- tetragonal SrAgIrGe2 (space group I-4m2): r²SCAN V/N 20.1 Å^3/atom
- chalcopyrite AgAlS2 (space group I-42d), +2.4% biaxial strain in the (001) plane: GGA-PBEsol V/N 20.9 Å^3/atom [measured: unstrained AgAlS2 (I-42d): volume 20.80 Å³/atom (diffraction)]
- rhombohedral Pb3SnSe2Te2 (space group R3m): PET-MAD-S 1.6 (machine-learned potential) V/N 31.8 Å^3/atom
- In2Ga2BAs5 (space group I-4m2): HISS V/N 22.5 Å^3/atom